Calculated properties

[LDA] Ag2Cd (space group I4/mmm): average DOS within approximately ±0.2 eV of the Fermi level = 0.269 states/eV per atom
[PBE] Sr4Bi3 (space group I-43d) (remark: doubtful): average DOS within approximately ±0.4 eV of the Fermi level = 0.561 states/eV per atom
[SevenNet-l3i5 (machine-learned potential)] BaNbSb2 (space group I4/mmm): bulk modulus K = 50 GPa
[vdW-DF] MoSSe (space group P-6m2): theoretical band gap = 0.7 eV; vs expt.: MoSSe (P3m1): optical gap 1.78 eV (film, 1 layer, 0 K, photoluminescence of the neutral exciton)
[PET-OMat-S (machine-learned potential)] Hf2ZrVN4 (space group Cmmm): modulus of rigidity (Hill average) = 130.8 GPa, E_VRH = 333.9 GPa, Voigt-Reuss-Hill Poisson ratio ν_VRH = 0.277, aggregate compressional wave velocity VP = 6.409 km s⁻¹, transverse wave speed cT in a polycrystalline solid = 3.560 km s⁻¹, Debye temperature from elastic wave velocities = 528.1 K
[LDA] WTi3Si2Ta2 (space group Pm): average DOS within approximately ±0.2 eV of the Fermi level = 1.226 states/eV per atom
[PBE] ordered GaP0.2As0.8 (space group I-4), (001) plane strained biaxially by -1.5%: total energy per atom referenced to zero strain = 3.767 meV atom⁻¹, avg. in-plane stress (+ = tension) = -1.762 GPa
[PBEsol] MnNiF4 (space group Cmmm): maximum local spin moment = 4.334 μB